Relaxed structures from a DFT study of Ti on B's site in BAs (F-43m)

They can include metastable forms and reference structures, such as a clean host or a free molecule. Learned potentials proposed many of the starting structures, and made any amorphous part.

A periodic cell (As27B26Ti, charge -1, net moment 2 μB), relaxed in DD-RSH-CAM:
54
Lattice="-7.1767 0 7.1767 0 7.1767 7.1767 -7.1767 7.1767 0" pbc="T T T"
B -4.774 2.406 2.409
B -7.18 4.79 2.426
B -9.57 7.174 2.427
As -3.573 3.606 3.592
As -5.971 6.003 3.58
As -8.352 8.384 3.58
B -7.169 2.424 4.812
B -9.557 4.798 4.807
B -4.801 4.789 4.783
B -11.928 7.188 4.81
B -7.165 7.19 4.799
B -9.565 9.556 4.782
As -5.96 3.596 5.994
As -8.358 5.996 5.992
As -3.688 5.995 5.99
As -10.757 8.395 5.994
As -5.966 8.387 5.991
As -8.361 10.666 5.991
Ti -1.138 6.042 6.052
B -9.562 2.42 7.176
B -11.935 4.798 7.178
B -7.162 4.798 7.193
B -9.555 7.193 7.193
B -4.79 7.208 7.216
B -11.95 9.581 7.217
B -7.144 9.566 7.215
B -9.611 11.918 7.224
As -13.189 8.342 8.314
As -8.354 3.59 8.379
As -10.764 6.002 8.38
As -5.966 5.995 8.388
As -8.356 8.388 8.387
As -3.562 8.388 8.383
As -10.771 10.76 8.404
As -5.968 10.797 8.383
As -8.337 13.199 8.453
B -9.565 4.79 9.554
B -11.963 7.217 9.569
B -7.141 7.212 9.576
B -14.314 9.566 9.566
B -9.546 9.583 9.599
B -11.949 11.982 9.6
As -8.354 6 10.665
As -10.768 8.383 10.76
As -5.962 8.392 10.798
As -13.152 10.76 10.758
As -8.35 10.777 10.791
As -10.757 13.181 10.791
B -9.583 7.234 11.933
B -14.284 11.954 11.938
B -11.945 9.588 11.982
As -8.297 8.459 13.232
As -10.753 10.782 13.177
As -13.069 13.233 13.223

A periodic cell (As27B26Ti, charge -2, net moment 1 μB), relaxed in DD-RSH-CAM:
54
Lattice="-7.1767 0 7.1767 0 7.1767 7.1767 -7.1767 7.1767 0" pbc="T T T"
B -4.765 2.41 2.401
B -7.183 4.796 2.413
B -9.559 7.161 2.412
As -3.566 3.61 3.586
As -5.966 5.997 3.578
As -8.353 8.38 3.576
B -7.165 2.417 4.808
B -9.553 4.794 4.802
B -4.792 4.791 4.785
B -11.926 7.185 4.806
B -7.161 7.188 4.795
B -9.56 9.561 4.783
As -5.952 3.591 5.988
As -8.354 5.993 5.988
As -3.685 5.959 6.02
Ti -1.151 6.02 6.003
As -10.754 8.397 5.988
As -5.962 8.385 5.992
As -8.394 10.671 6.019
B -9.549 2.412 7.164
B -11.934 4.808 7.169
B -7.155 4.795 7.19
B -9.55 7.193 7.191
B -4.782 7.197 7.209
B -11.953 9.571 7.222
B -7.147 9.571 7.205
B -9.638 11.894 7.233
As -13.191 8.329 8.321
As -8.354 3.584 8.375
As -10.762 5.999 8.378
As -5.956 5.994 8.385
As -8.347 8.391 8.383
As -3.555 8.383 8.371
As -10.779 10.745 8.419
As -5.964 10.8 8.371
As -8.338 13.187 8.403
B -9.556 4.793 9.544
B -11.951 7.216 9.58
B -7.126 7.217 9.558
B -14.312 9.569 9.573
B -9.544 9.569 9.61
B -11.955 11.974 9.611
As -8.333 6.009 10.616
As -10.743 8.361 10.785
As -5.952 8.395 10.787
As -13.165 10.772 10.78
As -8.343 10.773 10.786
As -10.754 13.18 10.786
B -7.107 4.845 11.92
B -9.515 7.21 11.928
B -11.941 9.582 11.983
As -8.257 8.455 13.247
As -10.751 10.778 13.177
As -13.067 13.258 13.234

A periodic cell (As27B26Ti, charge -3), relaxed in DD-RSH-CAM:
54
Lattice="-7.1767 0 7.1767 0 7.1767 7.1767 -7.1767 7.1767 0" pbc="T T T"
B -4.767 2.413 2.407
B -7.187 4.8 2.422
B -9.557 7.165 2.42
As -3.564 3.615 3.594
As -5.967 5.999 3.583
As -8.357 8.386 3.582
B -7.175 2.421 4.807
B -9.558 4.797 4.807
B -4.788 4.798 4.794
B -11.93 7.183 4.808
B -7.164 7.191 4.802
B -9.557 9.568 4.794
B -4.772 9.585 4.813
As -5.957 3.593 5.987
As -8.359 5.995 5.995
As -3.671 5.971 6.01
Ti -1.168 6 5.988
As -10.758 8.399 5.988
As -5.965 8.39 6.003
As -8.393 10.683 6.019
B -9.549 2.414 7.17
B -11.941 4.812 7.173
B -7.157 4.796 7.195
B -9.556 7.198 7.196
B -4.78 7.192 7.213
B -11.968 9.563 7.221
B -7.159 9.576 7.213
B -9.628 11.904 7.275
As -13.211 8.314 8.308
As -8.356 3.585 8.382
As -10.768 6 8.383
As -5.96 5.999 8.391
As -8.353 8.395 8.391
As -3.554 8.384 8.379
As -10.794 10.742 8.402
As -5.969 10.804 8.379
As -8.37 13.155 8.426
B -9.555 4.801 9.552
B -11.962 7.223 9.58
B -7.138 7.215 9.565
B -14.309 9.566 9.576
B -9.558 9.578 9.607
B -11.956 11.971 9.609
As -8.34 6.016 10.641
As -10.752 8.366 10.784
As -5.957 8.397 10.787
As -13.167 10.779 10.783
As -8.348 10.775 10.786
As -10.757 13.183 10.785
B -7.079 4.855 11.916
B -9.519 7.258 11.925
As -8.295 8.453 13.21
As -10.757 10.779 13.185
As -13.073 13.247 13.214

A periodic cell (As27B26Ti, charge -1), relaxed in DD-RSH-CAM:
54
Lattice="-7.1767 0 7.1767 0 7.1767 7.1767 -7.1767 7.1767 0" pbc="T T T"
B -4.771 2.411 2.404
B -7.184 4.798 2.417
B -9.568 7.168 2.418
As -3.571 3.613 3.587
As -5.973 6.007 3.577
As -8.351 8.379 3.576
B -7.166 2.424 4.809
B -9.558 4.797 4.808
B -4.798 4.797 4.776
B -11.931 7.19 4.809
B -7.165 7.19 4.798
B -9.56 9.562 4.775
B -4.767 9.584 4.817
As -5.956 3.599 5.99
As -8.357 5.996 5.989
As -3.691 5.96 6.026
Ti -1.158 6.024 6.021
As -10.754 8.397 5.989
As -5.969 8.385 5.995
As -8.39 10.677 6.017
B -9.552 2.416 7.179
B -11.941 4.811 7.182
B -7.159 4.8 7.19
B -9.552 7.196 7.19
B -4.785 7.201 7.219
B -11.952 9.577 7.213
B -7.153 9.576 7.214
B -9.65 11.896 7.239
As -13.183 8.34 8.313
As -8.352 3.591 8.376
As -10.763 6.005 8.378
As -5.962 5.994 8.387
As -8.356 8.391 8.387
As -3.56 8.389 8.38
As -10.787 10.738 8.423
As -5.968 10.802 8.38
As -8.365 13.171 8.414
B -9.562 4.795 9.538
B -11.954 7.218 9.576
B -7.131 7.218 9.56
B -14.315 9.568 9.568
B -9.548 9.572 9.614
B -11.959 11.977 9.611
As -8.34 6.002 10.617
As -10.757 8.373 10.788
As -5.956 8.399 10.791
As -13.156 10.761 10.779
As -8.352 10.778 10.792
As -10.76 13.176 10.792
B -7.132 4.833 11.908
B -9.518 7.206 11.923
As -10.753 10.784 13.182
As -8.258 8.459 13.265
As -13.078 13.273 13.263

A periodic cell (As27B26Ti, charge -2, net moment 3 μB), relaxed in DD-RSH-CAM:
54
Lattice="-7.1767 0 7.1767 0 7.1767 7.1767 -7.1767 7.1767 0" pbc="T T T"
B -4.771 2.408 2.408
B -7.18 4.793 2.431
B -9.564 7.176 2.433
As -3.567 3.611 3.597
As -5.967 6.002 3.582
As -8.352 8.387 3.581
B -7.171 2.429 4.807
B -9.557 4.798 4.807
B -4.791 4.795 4.79
B -11.927 7.185 4.808
B -7.163 7.191 4.802
B -9.559 9.563 4.79
As -5.959 3.595 5.99
As -8.358 5.996 5.995
As -3.667 5.999 5.985
Ti -1.153 6.026 6.032
As -10.758 8.396 5.991
As -5.965 8.389 5.996
As -8.354 10.685 5.985
B -9.557 2.422 7.178
B -11.934 4.802 7.179
B -7.159 4.797 7.195
B -9.556 7.195 7.196
B -4.782 7.203 7.213
B -11.966 9.565 7.218
B -7.151 9.572 7.214
B -9.609 11.921 7.277
As -13.214 8.311 8.291
As -8.352 3.588 8.383
As -10.764 6.001 8.384
As -5.965 5.998 8.39
As -8.356 8.39 8.39
As -3.555 8.387 8.385
As -10.788 10.745 8.388
As -5.968 10.801 8.385
As -8.377 13.155 8.467
B -9.556 4.798 9.562
B -11.971 7.224 9.565
B -7.145 7.209 9.579
B -14.306 9.557 9.562
B -9.555 9.585 9.595
B -11.946 11.977 9.596
As -8.351 6.003 10.688
As -10.771 8.381 10.756
As -5.961 8.394 10.795
As -13.15 10.761 10.755
As -8.348 10.777 10.785
As -10.756 13.184 10.787
B -9.576 7.287 11.939
B -14.246 11.952 11.941
B -11.946 9.587 11.981
As -8.323 8.467 13.192
As -10.754 10.781 13.182
As -13.068 13.216 13.2

A periodic cell (As27B26Ti, net moment 1 μB), relaxed in HSE06 with forces of up to 0.16 eV/Å left:
54
Lattice="-7.1767 0 7.1767 0 7.1767 7.1767 -7.1767 7.1767 0" pbc="T T T"
B -2.392 4.75 2.404
B -4.777 7.152 2.427
B -7.175 9.538 2.428
As -3.592 3.552 3.587
As -5.997 5.951 3.584
As -8.378 8.327 3.586
B -4.776 4.777 4.775
B -7.182 7.144 4.8
B -2.418 7.138 4.803
B -9.547 9.545 4.777
B -4.792 9.532 4.81
B -7.183 11.903 4.803
As -5.978 3.655 5.987
As -8.377 5.947 5.993
As -3.591 5.942 5.997
As -10.658 8.35 5.998
As -5.99 8.335 5.993
As -8.385 10.735 5.999
Ti -6.04 1.105 6.067
B -7.197 4.758 7.215
B -9.56 7.125 7.219
B -4.793 7.14 7.193
B -7.184 9.532 7.194
B -2.411 9.532 7.19
B -11.899 9.586 7.219
B -9.572 11.933 7.213
B -4.787 11.909 7.188
As -8.346 13.167 8.333
As -8.378 3.535 8.386
As -10.784 5.943 8.386
As -5.986 5.943 8.385
As -8.381 8.338 8.386
As -3.588 8.326 8.383
As -5.998 10.74 8.383
As -10.748 10.758 8.409
As -13.18 8.318 8.461
B -7.207 7.12 9.569
B -9.576 9.523 9.597
B -4.78 9.544 9.552
B -11.983 11.926 9.601
B -7.209 11.944 9.569
B -9.568 14.295 9.577
As -6.004 8.345 10.659
As -8.383 5.939 10.793
As -10.769 8.333 10.792
As -13.171 10.726 10.792
As -8.391 10.762 10.756
As -10.755 13.116 10.765
B -7.229 9.56 11.908
B -11.953 14.271 11.943
B -9.582 11.925 11.994
As -8.452 8.282 13.226
As -10.775 10.723 13.18
As -13.222 13.037 13.227

A periodic cell (As27B26Ti, net moment 1 μB), relaxed in DD-RSH-CAM with forces of up to 0.15 eV/Å left:
54
Lattice="-7.1767 0 7.1767 0 7.1767 7.1767 -7.1767 7.1767 0" pbc="T T T"
B -2.393 4.75 2.404
B -4.777 7.152 2.427
B -7.174 9.538 2.428
As -3.593 3.552 3.588
As -5.996 5.951 3.583
As -8.378 8.327 3.584
B -4.777 4.776 4.775
B -7.182 7.144 4.799
B -2.418 7.138 4.805
B -9.547 9.544 4.776
B -4.791 9.532 4.81
B -7.183 11.904 4.804
As -5.978 3.658 5.987
As -8.377 5.947 5.993
As -3.592 5.941 5.997
As -10.658 8.349 5.997
As -5.99 8.335 5.992
As -8.386 10.735 5.998
Ti -6.033 1.112 6.06
B -7.198 4.758 7.216
B -9.56 7.125 7.219
B -4.793 7.14 7.193
B -7.184 9.532 7.193
B -2.411 9.531 7.19
B -11.899 9.587 7.221
B -9.572 11.933 7.212
B -4.787 11.91 7.188
As -8.344 13.169 8.327
As -8.378 3.534 8.386
As -10.785 5.943 8.386
As -5.986 5.944 8.385
As -8.381 8.338 8.386
As -3.588 8.327 8.383
As -5.998 10.74 8.383
As -10.747 10.758 8.41
As -13.182 8.315 8.459
B -7.208 7.119 9.569
B -9.576 9.522 9.598
B -4.78 9.544 9.551
B -11.983 11.926 9.601
B -7.208 11.946 9.567
B -9.567 14.296 9.575
As -6.003 8.344 10.658
As -8.384 5.938 10.794
As -10.768 8.333 10.793
As -13.171 10.726 10.792
As -8.39 10.762 10.756
As -10.754 13.116 10.764
B -7.231 9.559 11.912
B -11.952 14.271 11.942
B -9.582 11.925 11.993
As -8.451 8.272 13.235
As -10.775 10.723 13.179
As -13.231 13.041 13.236

A periodic cell (As27B26Ti, atomic moments summing to 0.7 μB), relaxed in r2SCAN with forces of up to 0.12 eV/Å left:
54
Lattice="-7.1767 0 7.1767 0 7.1767 7.1767 -7.1767 7.1767 0" pbc="T T T"
B -2.426 4.766 2.401
B -4.805 7.173 2.419
B -7.201 9.559 2.418
As -3.625 3.568 3.585
As -6.029 5.973 3.573
As -8.404 8.344 3.575
B -2.393 2.387 4.767
B -4.81 4.797 4.765
B -7.21 7.164 4.793
B -2.448 7.162 4.794
B -4.819 9.555 4.8
B -7.212 11.923 4.793
As -6.007 3.678 5.984
As -8.406 5.969 5.986
As -3.621 5.962 5.987
As -10.679 8.376 5.995
As -6.015 8.357 5.984
As -8.413 10.756 5.991
Ti -6.062 1.131 6.059
B -7.226 4.78 7.21
B -2.424 4.777 7.202
B -9.588 7.146 7.215
B -4.82 7.161 7.183
B -2.439 9.549 7.18
B -11.926 9.607 7.215
B -7.212 9.552 7.184
B -4.816 11.931 7.179
As -8.376 13.18 8.331
As -8.409 3.558 8.377
As -10.811 5.961 8.379
As -6.014 5.967 8.377
As -13.205 8.339 8.449
As -3.615 8.347 8.374
As -8.407 8.36 8.378
As -10.778 10.778 8.402
As -6.028 10.762 8.372
B -4.81 9.564 9.539
B -4.83 4.775 9.594
B -7.237 7.14 9.561
B -9.602 9.547 9.589
B -7.24 11.96 9.562
B -9.596 14.315 9.567
As -6.031 8.366 10.644
As -8.416 5.958 10.783
As -10.795 8.355 10.782
As -13.198 10.75 10.78
As -8.414 10.779 10.757
As -10.787 13.147 10.765
B -4.818 7.122 11.928
B -7.264 9.565 11.902
B -9.611 11.947 11.984
As -8.481 8.294 13.222
As -10.801 10.745 13.174
As -13.257 13.055 13.22
